Computed values

r²SCAN gives Hg2Zn3Se4Te (space group R3m) (+1% biaxial strain in the (0001) plane) a frequency of the lowest Γ-point optical mode (negative values denote imaginary frequencies) of 17.37 1/cm.
GGA-PBEsol gives PdAuNi2Sn8 (space group I4/mmm) a ΔHf of -0.25 eV/atom.
PBEsol+DMFT predicts that Co4Ti3Fe (space group Im-3m) has a theoretical VBM–CBM gap of 0.00 eV.
r2SCAN+D3(BJ) predicts that monoclinic rubidium gallium scandium oxide Rb₂GaScO₄ (space group P2/m) (in the K₂GaScO₄ lattice) (remark: without LO-TO splitting) has a highest Γ-point phonon frequency of 604 1/cm.
HSE gives tetragonal copper manganese iodide Cu₂MnI₄ (space group I4̄2m) a volume of 33.6 Å³ per atom.
r2SCAN+SOC predicts that CsRbTeF6 (space group P3) (remark: doubtful) has a CBM effective mass of 4.60 mₑ.
HSE predicts that cubic Li₂IrIn intermetallic (space group F4̄3m) has a ΔHf of -0.31 eV/atom.
HSE gives hexagonal sodium zinc phosphide NaZnP (space group P6̄m2) a theoretical direct gap Eg,dir of 1.685 eV.
GGA-PBEsol gives rhombohedral lutetium rhodium hydride LuRhH₆ (space group R3̄m) a B0 of 89 GPa.
r²SCAN predicts that MnFe2Ni (space group R-3m) (remark: without LO-TO splitting) has a highest Γ-point phonon frequency of 282 1/cm.
LDA gives rhombohedral potassium iridium sulfide KIrS₂ (space group R3m) a ΔHf of -1.00 eV/atom.
LDA predicts that trigonal Hf1 Se3 Sn1 Te1 (space group P3m1) has a DOS within ~0.2 eV of EF of 0.129 states/eV per atom.
vdW-DF-C09 gives monoclinic TaAu₄ intermetallic (space group C2/m) (in the VAu₄ lattice) a DOS within ~0.4 eV of EF of 0.691 states/eV per atom.
GGA-PBEsol gives In3AlSb4 (space group R3m) (remark: without LO-TO splitting) a highest Γ-point phonon frequency of 305 1/cm.
r2SCAN+D3(BJ) gives monoclinic hafnium zirconium tin sulfide HfZrSnS₆ (space group Cm) ((001)-plane biaxial strain: +2%) an a-axis lattice constant of 19.49 Å, a lattice parameter b of 3.719 Å, a c-axis lattice parameter of 5.838 Å, a crystal density of 4.558 g cm⁻³, a mean NN distance of 2.544 Å and a shortest Zr–neighbor distance in the first coordination shell of 2.538 Å.
Experimentally, unstrained Ag2ZnSiS4 (Pc) has an optical gap of 3.28 eV (at an unstated temperature, by diffuse reflectance spectroscopy). GGA-PBEsol predicts that wurtz-kesterite Ag₂ZnSiS₄ ((010)-plane biaxial strain: +1.5%) has a theoretical direct gap Eg,dir of 1.657 eV.
HSE predicts that tetragonal C1 La1 Mo2 Si2 (space group P4/mmm) has a volume of 16.1 Å³ per atom.
GGA-PBEsol gives TiNb3W2Al2 (space group I4mm) a volume of 16.4 Å³ per atom.
r2SCAN+rVV10 predicts that rhombohedral Ca1 S1 Se1 Y1 (space group R3m) has a ΔHf of -2.31 eV/atom.
r²SCAN gives cubic barium tin fluoride BaSnF₆ (space group Fm3̄m) ((001)-plane biaxial strain: +1.6%, cell clamped out of plane) an ε(0) of 4.7.
GGA-PBEsol predicts that rhombohedral F2 H1 Na1 (space group R3̄m) has an ε(0) of 4.8.
PET-OMat-S (machine-learned potential) predicts that monoclinic ordered Ta₀.₅Nb₀.₅As (space group Pc) has a GH of 89.70 GPa, a Young's modulus (Voigt–Reuss–Hill average) of 228.5 GPa, a maximum zone-centre phonon frequency ω_max of the modelled cell of 282.0 1/cm, an alloy formation enthalpy from the I41md parent compounds TaAs and NbAs of 1.472 meV atom⁻¹, a Voigt-Reuss-Hill Poisson ratio ν_VRH of 0.274 and an isotropic aggregate VP of 5.391 km/s.
HSEsol gives TaW2CN2 (space group Cm) a theoretical VBM–CBM gap of 0.00 eV.
GGA-PBEsol gives monoclinic Se2 Sn7 Te5 (space group C2/m) (in the Pb₇Se₂Te₅ lattice) a mean NN distance of 3.097 Å and a mean distance d_avg of the 6 nearest atoms from the Sn site of 3.175 Å.